Ba3W2O8 (R-3m) was studied in SevenNet-l3i5 (machine-learned potential) (remark: without LO-TO splitting), where its highest optical phonon frequency at Γ equals 840 1/cm.

Within PBE, Ta2V2GeSi7 (Imm2) is found to have an electronic DOS in a window of about ±0.4 eV centered on the Fermi energy of 0.375 states/eV per atom.

Within PBEsol, α-zinc phosphide (P4_2/nmc, no. 137) (+1.5% biaxial strain in the (100) plane) is found to have an E_strain of 3.529 meV/atom and an average in-plane stress (σxx + σyy)/2 (tensile > 0) of 2.193 GPa.

Sn2CdZnO6 (R3, no. 146) was studied in PBE+D3(BJ), where its electron effective mass m* equals 0.16 mₑ.

double perovskite strontium magnesium molybdate (I4/m, no. 87) (+2.4% uniaxial strain along [100], other dimensions held) was studied in PBEsol, where its average distance from each atom to its closest neighbor equals 2.067 Å, its shortest Mo nearest-neighbour distance equals 1.917 Å and its maximum first-shell Mo–neighbour separation r_max equals 1.923 Å.

cubic strontium fluoride was studied in SCAN, where its V/N equals 16.1 Å³ per atom. In the lab, it shows a volume of 16.26 Å³/atom (diffraction).

MoHfN2 (P-6, no. 174) (+1% uniaxial strain along [0001]) was studied in MACE-MPA-0 (machine-learned potential), where its E_strain equals 0.853 meV/atom and its uniaxial stress (tension positive) equals 2.270 GPa.

Re2Ta (I4/mmm, no. 139) was studied in PET-OMat-S (machine-learned potential) (remark: without LO-TO splitting), where its highest optical phonon frequency at Γ equals 194 1/cm.

Ti4CN3 (Pmmm, no. 47) (-2% biaxial strain in the (010) plane) was studied in PET-MAD-S 1.6 (machine-learned potential), where its V/N equals 9.4 Å³ per atom.

SnFe3 (Fm-3m, no. 225) (spins ferromagnetic) was studied in PBE, where its net spin moment equals 1.64 μB/atom. In experiments on SnFe3 (P63/mmc), the net moment is 1.7 μB/atom (at 2 K, by SQUID magnetometry, on a single crystal).

Within LDA, VTiO4 (P2_1/c, no. 14) is found to have an electronic DOS in a window of about ±0.4 eV centered on the Fermi energy of 0.437 states/eV per atom, a degree of spin polarisation around EF of 86.41 % and a largest atomic spin magnetic moment of 1.035 Bohr magnetons.

Ru2CaSrO6 (Imm2, no. 44) (-1.5% uniaxial strain along [100]) was studied in r2SCAN, where its unit-cell parameter a equals 5.414 Å, its length of lattice vector b equals 7.753 Å, its lattice parameter c equals 5.613 Å, its ρ equals 6.002 g/cc, its average distance from each atom to its closest neighbor equals 2.063 Å and its shortest Ru nearest-neighbour distance equals 1.977 Å.